{"formula": "Rb₂TaNiSe₄", "sg": "Fddd", "xc": "r²SCANh", "volume [Å³/atom]": 31.4}
{"formula": "KMnP₃O₉", "sg": "P6̄c2", "xc": "r²SCAN+U", "volume [Å³/atom]": 14.0}
{"formula": "α-MoTe₂", "case": "NM calculation", "xc": "r²SCAN+rVV10", "volume [Å³/atom]": 25.7, "experiment": "MoTe2 (P63/mmc): volume = 24.96 Å³/atom (diffraction)"}
{"formula": "La₂Al₂Ge", "sg": "Cmcm", "xc": "r²SCAN+rVV10", "volume [Å³/atom]": 25.6}
{"formula": "LaCu3Cr4O12", "sg": "Im-3", "xc": "r2SCAN", "volume [Å³/atom]": 9.7}
{"formula": "K₂CdSnO₄", "sg": "P2/c", "xc": "r²SCAN+rVV10", "volume [Å³/atom]": 14.4}
{"formula": "NaY₄Se₅", "sg": "Immm", "xc": "r2SCAN", "volume [Å³/atom]": 24.1}
{"formula": "ordered W₀.₅Mo₀.₅", "sg": "Fd3̄m", "xc": "r2SCAN", "volume [Å³/atom]": 15.8}
{"formula": "Ba₂Cu₆As₃", "sg": "C2/m", "xc": "r2SCAN", "volume [Å³/atom]": 20.6}
{"formula": "Ruddlesden-Popper Sr₃Fe₂O₇", "xc": "r²SCAN+U", "volume [Å³/atom]": 12.4, "experiment": "Sr3Fe2O7 (P4/mmm): volume = 12.60 Å³/atom (diffraction)"}
{"formula": "WCo", "sg": "P6₃/mmc", "xc": "r2SCAN", "volume [Å³/atom]": 12.9}
{"formula": "NaAlTe₂", "sg": "I4/mcm", "xc": "r2SCAN", "volume [Å³/atom]": 29.4}
{"formula": "B2 YMg", "sg": "Pm-3m", "xc": "r2SCAN", "volume [Å³/atom]": 27.7, "experiment": "volume = 27.65 Å³/atom (diffraction)"}
{"formula": "Ti5RhSb2", "sg": "I4/mcm", "xc": "r²SCAN+rVV10", "volume [Å³/atom]": 17.7, "experiment": "volume = 18.26 Å³/atom (diffraction)"}
{"formula": "HoCoNi", "sg": "Imma", "xc": "r2SCAN", "volume [Å³/atom]": 14.9}
{"formula": "Hg₈Zn₃FeSe₁₂", "sg": "P1", "xc": "r²SCAN+rVV10", "volume [Å³/atom]": 26.6}
{"formula": "HgGa₄As₄S", "sg": "R3m", "xc": "r2SCAN", "volume [Å³/atom]": 23.3}
{"formula": "Sr₃AgSn₃", "sg": "C2/m", "xc": "PBEsol", "volume [Å³/atom]": 30.4}
{"formula": "NpTaO4", "sg": "C2/c", "xc": "r2SCAN", "volume [Å³/atom]": 13.3}
{"formula": "K2NiF4-type Rb₂MgF₄", "xc": "r²SCAN+rVV10", "volume [Å³/atom]": 15.9}
{"formula": "VMo₅B₄", "sg": "P4/m", "xc": "r2SCAN", "volume [Å³/atom]": 11.1}
{"formula": "Zr3AsTe3", "sg": "P63/m", "xc": "PBEsol", "volume [Å³/atom]": 27.8}
{"formula": "Fe2Ga2Se5", "sg": "C2/m", "xc": "r²SCAN+rVV10", "volume [Å³/atom]": 22.0}
{"formula": "Hf₂MoIn", "sg": "P4/mmm", "xc": "r²SCAN+rVV10", "volume [Å³/atom]": 19.7}
{"formula": "ZrO₂", "sg": "Pca2₁", "xc": "HSEsol", "volume [Å³/atom]": 11.1, "experiment": "volume = 11.28 Å³/atom (diffraction)"}
{"formula": "LiBa3Zn4ScSi4TeO20", "sg": "C2", "xc": "r2SCAN", "volume [Å³/atom]": 13.4}
{"formula": "AgZnInTe₃", "sg": "C222₁", "xc": "r2SCAN", "volume [Å³/atom]": 32.1}
{"formula": "thiospinel CuRh₂S₄", "xc": "r²SCAN+rVV10", "volume [Å³/atom]": 16.6, "experiment": "volume = 16.76 Å³/atom (diffraction)"}
{"formula": "Cu₂CdGeTeSe₃", "sg": "Cm", "xc": "HSE06", "volume [Å³/atom]": 24.7}
{"formula": "Ag₃(NO₃)Se", "sg": "P2₁3", "xc": "r²SCAN+rVV10", "volume [Å³/atom]": 15.9}
{"formula": "MgZn3Te4", "sg": "I-42m", "xc": "r²SCAN+rVV10", "volume [Å³/atom]": 29.4}
{"formula": "La3Pd4P4", "sg": "Immm", "xc": "r2SCAN", "volume [Å³/atom]": 19.6}